[optPBE-vdW] FeO6Sb2 (P42/mnm), neutral O-site vacancy (site 1 of 2), pure-element reservoirs, 36-atom supercell (remark: doubtful: it includes the strain energy of another functional's geometry): E_f = 2.93 eV
[MS-PBEl] LaCo4B4 (P42/n), (001) surface, 5.6 Å film: work function = 3.78 eV
[r²SCAN] ordered W1.5Mo0.5Cr(110) slab (P4/mmm), thickness t = 8.6 Å: DOS near E_F (about ±0.2 eV) = 0.852 states/eV per atom
[r²SCAN] ordered Mg0.5Zn0.5La (Fm-3m): DOS near E_F (about ±0.4 eV) = 0.925 states/eV per atom
[r²SCAN] Al2InZr(100) slab (I-4m2), thickness t = 4.0 Å (remark: doubtful): DOS near E_F (about ±0.2 eV) = 0.668 states/eV per atom
[r²SCAN+rVV10] BaTiBi3 (P63/mmc): cell volume per atom = 31.3 Å³/atom
[PBEsol] AgIr2Mg3, thin (110)-oriented layer, ≈11-Å-thick layer with the outermost Ag substituted by Au, indices in the ordered crystal's lattice basis: work function = 4.42 eV
[WC] L10 CoNi (P4/mmm): magnetic moment per atom = 1.16 μ_B/atom; vs measured: Co0.5Ni0.5 (alloy, fcc, Fm-3m): saturation moment per atom 1.173 μB (298 K)
[rev-vdW-DF2] AgAu (Pmma): DOS near E_F (about ±0.2 eV) = 0.279 states/eV per atom, avg. Fermi velocity v_F = 11.89 10⁵ m/s
[WC] AlMg2NaS4 (I-42m): polycrystalline shear modulus in the Voigt-Reuss-Hill approximation = 12.28 GPa, modulus of elasticity (Hill average) = 33.24 GPa, stiffness matrix element C11 = 86.85 GPa, stiffness matrix element C12 = 39.17 GPa, stiffness matrix element C13 = 42.08 GPa, stiffness matrix element C33 = 32.72 GPa
[GW (G₀W₀@r²SCAN)] MgY2HfO6 (R3), Se substituting for O (site 1 of 2), 1 in 24: calculated largest energy gap near the Fermi level = 5.605 eV, calculated energy of the lowest unoccupied state relative to the highest occupied state = 5.605 eV
[PBEsol+DMFT] NiSn2 (Fm-3m): calculated E_gap = 0.00 eV
[HSE06] BrI2PZn3 (Pm), Ag substitutional on Zn (site 3 of 3), site fraction 1/12: calculated largest energy gap near the Fermi level = 1.900 eV, calculated energy of the lowest unoccupied state relative to the highest occupied state = 0.000 eV
[r²SCAN] Cu5Mg(100) slab (C2/m), thickness t = 11.6 Å: DOS near E_F (about ±0.2 eV) = 0.344 states/eV per atom
[PBEsol] BeMgTe4Zn2 (P3m1), Sb substitutional on Zn (site 1 of 2), site fraction 1/8 (remark: doubtful: the cell isn't fully relaxed): calculated largest energy gap near the Fermi level = 0.656 eV, calculated energy of the lowest unoccupied state relative to the highest occupied state = 0.000 eV
[r²SCAN] AuCuHfTi(110) slab (P4mm), thickness t = 11.6 Å: surface energy = 1.79 J/m²
[LDA] ordered In0.8Al0.2P (I-4m2): calculated E_gap = 1.09 eV; vs measured: In0.8Al0.2P (P63mc): band gap 1.8 eV (nanostructure, 300 K, broad cathodoluminescence peak assigned to the shell)
[rVV10] Ir2NbSb2Y(010) slab (Pmn21), thickness t = 9.0 Å (remark: doubtful: the gap is so narrow that the bands may be crossed or inverted): calculated smallest valence-to-conduction band gap at the same k-point = 0.100 eV
[r²SCAN+SOC] La6P5S (C2/m): DOS near E_F (about ±0.4 eV) = 0.201 states/eV per atom
[r²SCAN] Rh3Sn (P63/mmc), (10-10) surface, 9.6 Å film: work function = 4.67 eV
[SCAN+rVV10] ordered Sn0.3Ge0.1Si0.6 (Cm), neutral Si-site vacancy (site 4 of 6), pure-element reservoirs, 30-atom supercell (remark: doubtful: it includes the strain energy of another functional's geometry): E_f = 1.66 eV
[r²SCAN] La3PSe2 (Immm), neutral P on the Se site, pure-element reservoirs, 30-atom supercell: E_f = 0.72 eV
[rVV10] ordered HfS1.75Se0.25 (Cm), atomically thin sheet, 2-layer stack (remark: doubtful): effective mass of electrons = 0.44 m_e
[r²SCAN] InO2Ti4Zn (P-6m2), Pb substitutional on Ti (site 1 of 2), site fraction 1/16: ΔE_sub = 2.74 eV
[SOGGA] Au7Mn (I4/mmm), neutral Mn on the Au site (site 2 of 3), calculated in a cell of 32 atoms: DOS near E_F (about ±0.4 eV) = 0.406 states/eV per atom, spin polarization ratio near the Fermi energy = -0.62 %, net spin magnetization integrated over the cell = 3.796 μ_B, max. atomic spin moment m_s = 4.102 μ_B
[r²SCAN] IrPTe (Pmn21): unit cell dimension a = 3.853 Å, cell length b = 4.947 Å, c-axis length = 6.070 Å, density = 10.07 g cm⁻³, average nearest-neighbor distance = 2.443 Å, shortest interatomic distance d_min = 2.388 Å
[LDA] CrP2(100) slab (C2/m), thickness t = 14.1 Å (remark: doubtful: it includes the strain energy of another functional's geometry): surface energy = 1.81 J/m²
[PBEsol] Cs2Pt3Se4 (Fmmm), P substituting for Se, 1 in 16: calculated largest energy gap near the Fermi level = 0.963 eV, calculated energy of the lowest unoccupied state relative to the highest occupied state = 0.047 eV
[PBEsol+DMFT] MoS8TaV2 (P-6m2), I substitutional on S (site 4 of 4), site fraction 1/24: largest screened d-shell local moment in the paramagnetic phase = 0.613 μ_B, highest instantaneous on-site magnetic moment of the d electrons = 1.860 μ_B
[SevenNet-l3i5 (machine-learned potential)] B2FeNi2Pd (Fmm2): cell volume per atom = 9.6 Å³/atom
[HSE06] PS4Sb(110) slab (C2221), thickness t = 5.4 Å: average nearest-neighbor distance = 2.102 Å, slab thickness between the outermost nuclei = 3.635 Å, shortest interatomic distance d_min = 1.940 Å
[r²SCAN+rVV10] CrInO3 (R-3), neutral In on the Cr site, calculated in a cell of 40 atoms: net spin magnetization integrated over the cell = 21 μ_B, max. atomic spin moment m_s = 2.585 μ_B